Calculated properties

KZn2UCl8 in No. 148 by r2SCAN+U => mean electron effective mass 2.40 electron masses
C4H4N8 in P21/c by r2SCAN+rVV10 => mean electron effective mass 1.90 electron masses
SrTiO3 in P63/mmc by r2SCAN => mean electron effective mass 0.80 electron masses [experiment: SrTiO3 (Pm-3m): electron mass 1.5 mₑ (a cyclotron mass, at a low temperature, by quantum oscillations, on electron-doped single crystals)]
Pb4GeS5 in No. 79 by r2SCAN+rVV10 => mean electron effective mass 0.27 electron masses
PSe2 in No. 12 by r2SCAN+rVV10 => mean electron effective mass 0.34 electron masses
Li3WF7 in No. 160 by r2SCAN+U => mean electron effective mass 2.50 electron masses
Ba7H12Br2 in No. 174 by r2SCAN => mean electron effective mass 1.70 electron masses
Sr(HF2)F in No. 14 by r2SCAN => mean electron effective mass 0.57 electron masses
Ba(BF4)F in No. 31 by r2SCAN => mean electron effective mass 0.61 electron masses
K3Sc2NpTe6 in No. 12 by r2SCAN+rVV10 => mean electron effective mass 0.77 electron masses
Ba4MgRe2O12 in No. 160 by r2SCAN => mean electron effective mass 2.30 electron masses
CdIn2CrCl6 in No. 87 by r2SCAN+U+rVV10 => mean electron effective mass 1.20 electron masses
Ga2S3 in No. 36 by r2SCAN+rVV10 => mean electron effective mass 0.56 electron masses
C18H36N8O8S2 in No. 2 by r2SCAN+rVV10 => mean electron effective mass 4.50 electron masses
KTaF6 in No. 225 by r2SCAN => mean electron effective mass 21.00 electron masses
CsH2PO3Se in Cm by r2SCAN => mean electron effective mass 0.46 electron masses